Simulation summary

Task: estimate the r²SCAN result for Mg$_{2}$La$_{2}$Pd (I4/mmm) ((001)-plane biaxial strain: +1.5%) (remark: doubtful).
Answer: DOS within ~0.2 eV of E$_{F}$ 0.740 states/eV per atom

Task: estimate the r²SCAN result for LaRuIrB2 (I-4m2).
Answer: ρ$_{ab}$ (phonon-limited, 300 K) 25.22 uOhm cm, ρ$_{c}$ (phonon-limited, 300 K) 31.37 uOhm cm, electron-phonon coupling constant λ 0.234 and electron mean free path at 300 K 13.01 nm

Task: estimate the optB86b-vdW result for SnSi$_{2}$ (Imma) (P = 2 GPa).
Answer: DOS within ~0.2 eV of E$_{F}$ 0.119 states/eV per atom

Task: estimate the HSE result for Zr$_{2}$WAu (Fm$\bar{3}$m) (remark: without LO-TO splitting).
Answer: top zone-centre optical mode 201 cm-1

Task: estimate the optB88-vdW result for AgSnGaF$_{6}$ (P312) ((11$\bar{2}$0)-plane biaxial strain: -3%).
Answer: calculated bandgap energy 2.55 eV

Task: estimate the r²SCAN result for MoPdNi$_{2}$Ge$_{2}$ (P4mm).
Answer: DOS within ~0.2 eV of E$_{F}$ 0.810 states/eV per atom

Task: estimate the DFT-LDA result for AlBN$_{2}$ (Pmc2$_{1}$) (P = 4 GPa).
Answer: atomic volume 7.8 A^3/atom

Task: estimate the GGA-PBEsol result for Rb$_{2}$K$_{2}$OBr$_{2}$ (I4/mmm).
Answer: K$_{0}$ 16 GPa

Q: What does DD-r²SCANH give for Ca$_{3}$S$_{2}$Te (P$\bar{3}$m1) (-2.25% (0001) biaxial strain, out-of-plane dimension fixed)?
A: The calculated direct band gap is 3.241 eV.

Q: What does SCAN give for Sc$_{2}$CuPd (Fm$\bar{3}$m) (constrained to the Sc$_{2}$PtPd lattice)?
A: The DOS within ~0.2 eV of E$_{F}$ is 0.649 states/eV per atom and the Fermi-surface average of v$_{F}$ is 5.576 10⁵ m/s.

Task: estimate the HSE result for Nb$_{3}$C$_{2}$ (R$\bar{3}$c).
Answer: lowest optical-branch frequency at the BZ center (negative for an imaginary mode) 149.2 cm-1

In experiments on unstrained TiPdGe (P-62m), the volume is 15.52 Å³/atom (293 K, diffraction).
Task: estimate the HSE result for TiPdGe (P$\bar{6}$2m) (-1% uniaxial strain parallel to [11$\bar{2}$0]).
Answer: atomic volume 15.4 A^3/atom